We ran DFT (r2SCAN) on ZrNiF6 [R-3m] (using the PdZrF6 cell parameters) (remark: doubtful: it relaxed to a cell whose proportions differ from the given one's by over 8%) and found that its largest on-site spin moment is 1.777 Bohr magnetons.
When NiMg3O4 [Pm-3m] is calculated with DFT (r2SCAN), the largest on-site spin moment is 1.572 Bohr magnetons.
We ran r²SCAN+rVV10 on FeInB2O6 [R-3] (+2% uniaxial deformation along [11-20], cell otherwise fixed) (remark: not the ground state) and found that its largest on-site spin moment is 4.134 Bohr magnetons.
When CrCuO2 [Cmcm] is calculated with PBEsol+U, the largest on-site spin moment is 2.972 Bohr magnetons. Experiment gives CrCuO2 (R-3m) an ordered moment of 2.8 μB (for Cr, give or take 0.2, the largest moment of an elliptical helix, at 5 K, by neutron diffraction, on a single crystal).
When MoBr3 [R-3c] is calculated with PBEsol+SOC (remark: not the ground state; doubtful: a missing or small moment may come from starting with too little spin, or none), the largest on-site spin moment is 0.298 Bohr magnetons and the largest orbital moment magnitude on any atom is 0.008 Bohr magnetons.
We ran HISS on CrSiTe3 [R-3] (ε_[1-100] = +0.8%, uniaxial) and found that its largest on-site spin moment is 3.528 Bohr magnetons. As measured, unstrained CrSiTe3 (layered rhombohedral, R-3) has an ordered moment of 2.86 μB (single crystal, for Cr, 2 K, dc magnetization).
When VSnS3Se [P3m1] is calculated with r²SCAN+rVV10, the largest on-site spin moment is 1.319 Bohr magnetons.
When YGd3O4F4 [Cm] is calculated with hybrid DFT (HSE06), the largest on-site spin moment is 6.936 Bohr magnetons and the energy relative to the composition-weighted average of GdOF and YOF in their R-3m forms is 1.710 meV/atom.